Computed values

LDA predicts that a neutral Nb vacancy in VNbS4 in P-6m2 (24-atom cell) has a DOS near E$_{F}$ (about ±0.4 eV) of 0.651 states/eV per atom, a M$_{tot}$ per cell of 0.022 μ_B and a maximum spin magnetic moment on a single atom of 0.006 μ_B.

PBEsol gives Ti$_{2}$CN in Amm2, no. 38 a DOS near E$_{F}$ (about ±0.4 eV) of 0.304 states/eV per atom.

r2SCAN predicts that a neutral W vacancy defect in NbWSe$_{2}$Te$_{2}$ in P$\bar{6}$m2, no. 187 (24-atom simulation cell) has a DOS near E$_{F}$ (about ±0.4 eV) of 0.597 states/eV per atom.

r2SCAN gives P substituting for Se (next to 3 Cu and 1 Zn) in CuZnSe$_{2}$ (copper zinc selenide) in R3m, no. 160 (25% P doping) a DOS near E$_{F}$ (about ±0.4 eV) of 0.521 states/eV per atom.

r2SCAN+rVV10 gives Ti$_{2}$SeS$_{2}$Te in P3m1, no. 156 a DOS near E$_{F}$ (about ±0.4 eV) of 0.476 states/eV per atom.

r2SCAN gives Fe substituting for Rh (4-fold site) in MgRh$_{6}$As$_{4}$ (magnesium rhodium arsenide) in P$\bar{6}$m2, no. 187 (1-in-18 replacement) a DOS near E$_{F}$ (about ±0.4 eV) of 0.472 states/eV per atom.

r2SCAN predicts that a neutral Na vacancy defect (14-fold site) in NaPt$_{3}$B (sodium platinum boride) in P6/mmm, no. 191 (30-atom simulation cell) has a DOS near E$_{F}$ (about ±0.4 eV) of 0.281 states/eV per atom.

PBEsol predicts that Pt$_{3}$Pd$_{3}$Si$_{2}$Ge in P$\bar{6}$, no. 174 has a DOS near E$_{F}$ (about ±0.4 eV) of 0.195 states/eV per atom and a ΔE$_{mix}$ vs. P$\bar{6}$2m PtPdSi and P$\bar{6}$2m PtPdGe of -13.11 meV/atom.

MS2 gives Ag substituting for Cu in CuCr$_{2}$Se$_{4}$ (copper chromium selenide) in I4$_{1}$/amd, no. 141 (1-in-4 replacement) a DOS near E$_{F}$ (about ±0.4 eV) of 0.318 states/eV per atom, a spin polarisation near the Fermi level of 45.53 %, a M$_{tot}$ per cell of 21.48 μ_B and a maximum spin magnetic moment on a single atom of 2.882 μ_B.

PBEsol predicts that a neutral In-on-Ga antisite in In2GaNAs2 in P3m1 (24-atom cell) has a DOS near E$_{F}$ (about ±0.4 eV) of 0.098 states/eV per atom.

PBE predicts that Zn substituting for Pt (next to 2 Al, 4 Cu and 6 Pt) in Pt5Cu3Al2 in C2/m (6.67% Zn) has a DOS near E$_{F}$ (about ±0.4 eV) of 0.481 states/eV per atom.

PBE gives Ni$_{6}$MoSi$_{6}$ (nickel molybdenum silicide) in P6/mmm, no. 191 (remark: doubtful) a DOS near E$_{F}$ (about ±0.4 eV) of 0.431 states/eV per atom.

r2SCAN predicts that F substituting for C in HfZr$_{3}$CN$_{3}$ in P3m1, no. 156 (1-in-4 replacement) has a DOS near E$_{F}$ (about ±0.4 eV) of 0.253 states/eV per atom.

PBE predicts that rhombohedral Cr2Se3 in R-3 has a DOS near E$_{F}$ (about ±0.4 eV) of 0.276 states/eV per atom, a spin polarisation near the Fermi level of 89.80 % and a maximum spin magnetic moment on a single atom of 3.069 μ_B. In the lab, it shows an ordered moment of 2.6 μB (for Cr, 6.5 K, quoted from the magnetic structure study of Adachi et al.).

r2SCAN gives a neutral Si-on-Ti antisite in TiMoSi$_{2}$ (titanium molybdenum silicide) in Pmn2$_{1}$, no. 31 (32-atom simulation cell) a DOS near E$_{F}$ (about ±0.4 eV) of 0.519 states/eV per atom.

PW91 gives intermetallic NaGa$_{4}$ in I4/mmm, no. 139 a DOS near E$_{F}$ (about ±0.4 eV) of 0.237 states/eV per atom.